DFT results

ilmenite-type MgGeO₃ (+1% strain applied along the [0001] axis) was studied in DD-r²SCANH, where its calculated lowest direct band-gap energy E_dir equals 7.610 eV. As measured, unstrained MgGeO3 (Pbca) has an optical gap of 5.68 eV (polycrystal, 295 K, diffuse reflectance).
C₆H₁₆B₂Cl₄N₂ [P-1, #2] (under biaxial strain of +4.5% in the (001) plane) was studied in PBE0, where its calculated lowest direct band-gap energy E_dir equals 8.156 eV.
C₇H₇ClO₄ [P-1, #2] (at 1 GPa) was studied in OFR2, where its calculated lowest direct band-gap energy E_dir equals 2.766 eV.
AlGa₄B₃P₈ [Pmm2, #25] was studied in r²SCAN+D4, where its calculated lowest direct band-gap energy E_dir equals 0.653 eV.